Calculated properties

BaPbSr2Hf4O12 (space group I4/mmm) | DFT (PBEsol) | calculated smallest direct gap: 3.604 eV
AlN (aluminum nitride) (space group Fm-3m) | PW91 | volume: 8.4 Å³/atom [lab value: AlN (P63mc): volume 10.43 Å³/atom (diffraction)]
Li7Pb2 (space group Cmmm) | r2SCAN+SOC | volume: 18.4 Å³/atom [lab value: Li7Pb2 (P-3m1): volume 18.66 Å³/atom (diffraction)]
Ba (space group Im-3m) | PBE+D4 | volume: 62.7 Å³/atom [lab value: volume 62.50 Å³/atom (5 K, diffraction)]
TiSnTaS6 (space group P3m1), +1% biaxial strain in the (0001) plane | r2SCAN meta-GGA | density of states within about 0.2 eV of the Fermi level: 0.289 states/eV per atom
Li2TaNbO6 (space group R-3) | r2SCAN meta-GGA (remark: doubtful: it includes the strain energy of another functional's geometry) | formation energy: -2.90 eV/atom
Tl4CoO3 (space group C2/c) | PBE+U | formation energy: -0.87 eV/atom
TiNbCN (space group R3m) | DFT (PBEsol) | density of states within about 0.2 eV of the Fermi level: 0.337 states/eV per atom | mean Fermi velocity: 6.406 10⁵ m/s | Drude plasma energy (mean over directions): 6.502 eV | Drude plasma energy (in the basal plane): 7.078 eV | Drude plasma energy (along c): 5.160 eV | resistivity times mean free path, ρλ (mean over directions): 8.470 10⁻¹⁶ Ω m²
SrPbSe2 (space group R-3m) | DFT-LDA (remark: without LO-TO splitting) | highest zone-center phonon: 149 cm-1
HfSnPtSe6 (space group P3m1), ε_[1-100] = +1%, uniaxial | SevenNet-0+D3(BJ) (machine-learned potential) | volume: 23.5 Å³/atom
ZnLaScO4 (space group I4mm) | DFT (PBEsol) | formation energy: -2.64 eV/atom
L12 GaNi3 | DFT-LDA | magnetic moment: 0.00 μB/atom [lab value: GaNi3 (Pm-3m): saturation moment per atom 0.122 μB (doped with 1 at.% Fe; printed per Fe atom, magnetization)]